When hexagonal FeGe (P6/mmm) (-1.5% biaxial strain in the (10-10) plane) is calculated with LDA, the total magnetic moment per atom is 0.71 μB per atom. Experimentally, unstrained FeGe (B20, P213) has a saturation moment per atom of 0.5 μB (bulk, field-saturated helimagnet).
We ran r²SCAN on CuCdHgAs2O8 (P1, #1) and found that its total magnetic moment per atom is 0.08 μB per atom.
We ran GGA-PBEsol on Cu3Au-type MnNi3 (ε_[001] = -1%, uniaxial) and found that its total magnetic moment per atom is 1.13 μB per atom. Measurements on unstrained Ni0.75Mn0.25 (Pm-3m) find a saturation moment per atom of 1.02 μB (atomically ordered).
We ran M06-2X on the barium vanadium selenide Ba3VSe5 (I4/mcm, #140) and found that its total magnetic moment per atom is 0.11 μB per atom.
When wolframite NiWO4 (+1% (001) biaxial strain) is calculated with r²SCAN+rVV10 (remark: not the ground state), the total magnetic moment per atom is 0.33 μB per atom.
When the lanthanum manganese silicide LaMnSi (P4/nmm, #129) is calculated with r²SCAN+D3(BJ), the total magnetic moment per atom is 0.65 μB per atom. As measured, it has a saturation moment per atom of 0.08 μB (PbFCl type).
When intermetallic Co3Ga (Fm-3m, #225) is calculated with optB86b-vdW (remark: doubtful: the run may have ended in a false, metastable or unconverged electronic or spin state), the total magnetic moment per atom is 0.06 μB per atom.
We ran r²SCAN+rVV10 on L12-ordered CoPt3 (-1.5% (001) biaxial strain) and found that its total magnetic moment per atom is 0.76 μB per atom. Experimentally, unstrained Co0.25Pt0.75 (Pm-3m) has a saturation moment per atom of 0.61 μB.
When ilmenite-type CoVO3 (R-3, #148) is calculated with PBEsol+SOC (remark: doubtful), the total magnetic moment per atom is 0.40 μB per atom.
We ran r²SCAN+SOC on the iron tin silicide FeSnSi (I4/mmm, #139) and found that its total magnetic moment per atom is 0.38 μB per atom.
We ran HSE on Sr2Cr3As2O2 (I-4m2, #119) (-3% (001) biaxial strain) and found that its total magnetic moment per atom is 0.40 μB per atom.
We ran LC-ωPBE on MoGaOCl4 (C2, #5) and found that its total magnetic moment per atom is 0.14 μB per atom.
When Fe5In (P-3m1) is calculated with MS2, the total magnetic moment per atom is 2.08 μB per atom.
We ran LDA (VWN) on the manganese tin germanide Mn3SnGe2 (P6/mmm, #191) and found that its total magnetic moment per atom is 0.95 μB per atom.
When EuMn2P2 (P-3m1) is calculated with r²SCAN, the total magnetic moment per atom is 3.20 μB per atom.
We ran LDA on intermetallic WCr5 (Cmmm, #65) (remark: doubtful: the run may have ended in a false, metastable or unconverged electronic or spin state) and found that its total magnetic moment per atom is 0.00 μB per atom.
When CsMnSe2 (I-4m2) is calculated with GGA-PBEsol, the total magnetic moment per atom is 1.00 μB per atom.
We ran LDA on the calcium iron copper oxide Ca3Fe2CuO6 (C2/m, #12) and found that its total magnetic moment per atom is 0.49 μB per atom.
We ran LDA (VWN) on intermetallic Co2PtNi (I4/mmm, #139) (-2% (100) biaxial strain) and found that its total magnetic moment per atom is 1.13 μB per atom.
We ran HSE12 on intermetallic RhNiCu2 (Fm-3m, #225) (with the lattice vectors of RhNiZn2) and found that its total magnetic moment per atom is 0.43 μB per atom.
When the hafnium niobium vanadium nitride HfNb2V3N6 (P312, #149) is calculated with PBEsol+SOC, the total magnetic moment per atom is 0.03 μB per atom.
When Heusler Co2FeIn is calculated with PBEsol+SOC, the total magnetic moment per atom is 1.28 μB per atom.
When the cesium sodium molybdenum chloride CsNaMoCl6 (P312, #149) (ε_biax = +2.4% in the (0001) plane, all other strains zero) is calculated with GGA-PBEsol, the total magnetic moment per atom is 0.22 μB per atom.
When ordered MnS0.25Se0.25Te0.5 (R3m, #160) is calculated with HSE, the total magnetic moment per atom is 2.50 μB per atom.
We ran r²SCAN+rVV10 on the magnesium cobalt oxide MgCoO2 (P4/mmm, #123) (remark: not the ground state; doubtful: the run may have ended in a false, metastable or unconverged electronic or spin state) and found that its total magnetic moment per atom is 0.70 μB per atom.
When NiIr2 (P-3m1) (on the lattice of RuIr2) is calculated with GGA-PBEsol, the total magnetic moment per atom is 0.15 μB per atom.
We ran GGA-PBEsol on CeScSi (I4/mmm) (-1% biaxial strain in the (001) plane) and found that its total magnetic moment per atom is 0.32 μB per atom.
When Nd6IrO12 (R-3) is calculated with HSE (remark: doubtful), the total magnetic moment per atom is 0.79 μB per atom.
When intermetallic Pt2NiIn (P4/mmm, #123) is calculated with HSE, the total magnetic moment per atom is 0.31 μB per atom.
When the manganese hafnium oxide MnHfO3 (R-3, #148) is calculated with mBEEF, the total magnetic moment per atom is 0.00 μB per atom.
When intermetallic FeCu2In4 (I4/mmm, #139) is calculated with LDA (remark: not the ground state; doubtful: the run may have ended in a false, metastable or unconverged electronic or spin state), the total magnetic moment per atom is 0.00 μB per atom.
When intermetallic Zr2VMn (R-3m, #166) (with the lattice vectors of Zr2VW) is calculated with GGA-PBEsol, the total magnetic moment per atom is 0.00 μB per atom.